Simulation summary

[DFT (PBEsol)] Al4P2AsSb in Pmm2: electron effective mass m* = 0.27 m0
[DFT (PBE)] ScFe3Mn3Sn6 in P6mm, biaxially strained by +0.75% in the (0001) plane: net magnetic moment μ = 1.08 μ_B/atom
[DFT-LDA] cubic SrTiO3 in Pm-3m: VRH Poisson's ratio = 0.237, speed of sound (longitudinal, polycrystalline) = 8.348 km/s, transverse wave speed cT in a polycrystalline solid = 4.900 km/s, Debye temperature from elastic constants = 717.1 K [measured: Poisson's ratio 0.226 (perovskite, 298 K, Hill average of single-crystal elastic constants, ultrasonic pulse), longitudinal speed of sound 8.029 km/s (perovskite, cubic, 298 K, Hill average of single-crystal constants, ultrasonic pulse), transverse speed of sound 4.78 km/s (perovskite structure, polycrystal), Debye temperature 515 K (from heat capacity below 9 K, on a single crystal)]
[r2SCAN+rVV10] In2Al4N3Sb3 in P3m1: density of states N(E) averaged over approximately EF ± 0.4 eV = 0.255 states/eV per atom
[WC] Sn2Si2Ge3C in Fmm2 (remark: doubtful: it includes the strain energy of another functional's geometry): formation enthalpy = 0.24 eV per atom
[GW (G0W0 from PBE)] AlN, biaxially strained by -0.75% in the (0001) plane: computed bandgap energy = 5.67 eV [measured: unstrained AlN (wurtzite, P63mc): band gap 6.1 eV (0 K)]
[DFT (PBE)] sinoite (Si2N2O), biaxially strained by +1% in the (001) plane: a-axis lattice constant = 9.056 angstrom, b-axis lattice constant = 5.605 angstrom, unit cell dimension c = 4.882 angstrom, ρ = 2.685 g cm⁻³, average nearest-neighbor distance = 1.682 angstrom, shortest Si–X distance (X in the first shell) = 1.646 angstrom [measured: Si2N2O (Cmc21): a = 8.843, b = 5.473, c = 4.835 Å (diffraction, on the paper's own axes); unstrained Si2N2O (sinoite, Cmc21): density 2.84 g/cm³]
[HSE06@PBE] MoS2, atomically thin sheet, ε_biax = +1.2% in plane: computed direct band gap = 2.021 eV
[revPBE] MgZn2O3 in P3m1: computed direct band gap = 1.467 eV [measured: MgZn2O3 (alloy, P63mc): band gap 3.99 eV (film, optical transmission)]
[PET-OMAD-S (machine-learned potential)] trigonal Te in P3121, biaxially strained by -0.75% in the (10-10) plane (remark: without LO-TO splitting): ω_max(Γ) = 124 cm^-1 [measured: unstrained Te (P3221): highest zone-centre phonon 142 cm⁻¹ (Raman)]
[DFT (PBEsol)] ilmenite CdSnO3 in R-3, -1.5% biaxial strain in the (0001) plane, other dimensions held: energy relative to the unstrained structure = 8.054 meV atom⁻¹, mean biaxial stress (tension positive) = -6.415 GPa
[rev-vdW-DF2] β-tin Si: density of states N(E) averaged over approximately EF ± 0.2 eV = 0.354 states/eV per atom, average vF = 12.49 10⁵ m/s
[WC] ordered W0.5Mo0.5 in Cmmm, biaxially strained by -1.2% in the (001) plane: computed bandgap energy = 0.00 eV
[DFT (PBE)] Rb3Ge3Br2ClI6 in Cm: electron effective mass m* = 0.08 m0
[PET-OMAD-S (machine-learned potential)] MgZn4O5 in R3m, -2.25% biaxial strain in the (0001) plane, other dimensions held: energy relative to the unstrained structure = 12.38 meV atom⁻¹, mean biaxial stress (tension positive) = -7.780 GPa
[DFT (PBEsol)] Sc2AlN3 in Immm: ρ = 4.261 g cm⁻³, average nearest-neighbor distance = 2.126 angstrom, a-axis lattice constant = 3.061 angstrom, b-axis lattice constant = 4.419 angstrom, unit cell dimension c = 9.157 angstrom, average distance from the Al site to its 6 nearest neighbors = 2.131 angstrom